Relaxed structures from a DFT study of Na on Ge's site in Ge (Fd-3m)

They can include metastable forms and reference structures, such as a clean host or a free molecule. Learned potentials proposed many of the starting structures, and made any amorphous part.

A periodic cell (Ge53Na, charge -1), relaxed in r2SCAN with forces of up to 0.13 eV/Å left:
54
Lattice="8.5147 -8.5147 0 8.5147 0 8.5147 0 -8.5147 8.5147" pbc="T T T"
Na 9.529 -8.119 1.892
Ge 7.622 -6.194 1.974
Ge 4.765 -3.342 2.291
Ge 2.868 -1.446 2.623
Ge 6.371 -7.736 3.452
Ge 9.245 -10.782 3.579
Ge 3.491 -4.997 3.608
Ge 7.829 -9.179 4.839
Ge 10.599 -6.408 4.839
Ge 4.951 -6.408 4.976
Ge 7.82 -3.527 4.977
Ge 2.063 -3.664 5.114
Ge 5.082 -0.639 5.122
Ge 6.4 -10.613 6.255
Ge 9.225 -7.804 6.333
Ge 12.082 -10.663 6.385
Ge 3.446 -7.734 6.395
Ge 6.361 -4.943 6.365
Ge 9.186 -13.601 6.523
Ge 10.573 -3.575 7.647
Ge 5.001 -9.156 7.657
Ge 7.799 -6.379 7.749
Ge 7.753 -12.02 7.751
Ge 10.642 -9.218 7.763
Ge 13.443 -6.319 7.751
Ge 4.96 -3.547 7.844
Ge 1.819 -6.701 8.022
Ge 8.115 -0.408 8.014
Ge 3.498 -10.596 8.915
Ge 11.957 -13.574 9.064
Ge 14.997 -10.541 9.058
Ge 6.201 -13.288 9.192
Ge 9.207 -10.635 9.188
Ge 6.383 -7.803 9.19
Ge 12.062 -7.782 9.184
Ge 9.229 -4.96 9.183
Ge 13.516 -9.223 10.549
Ge 7.789 -3.515 10.547
Ge 10.651 -12.085 10.552
Ge 7.804 -9.21 10.621
Ge 4.937 -6.362 10.552
Ge 10.635 -6.381 10.616
Ge 9.168 -13.46 11.968
Ge 14.906 -13.478 11.985
Ge 12.053 -10.619 11.951
Ge 12.208 -16.343 12.095
Ge 6.417 -10.579 12.126
Ge 9.216 -7.789 12.062
Ge 13.468 -12.041 13.364
Ge 10.662 -9.228 13.436
Ge 7.781 -6.354 13.464
Ge 12.034 -13.49 14.76
Ge 9.165 -10.539 14.894
Ge 15.023 -16.27 15.038
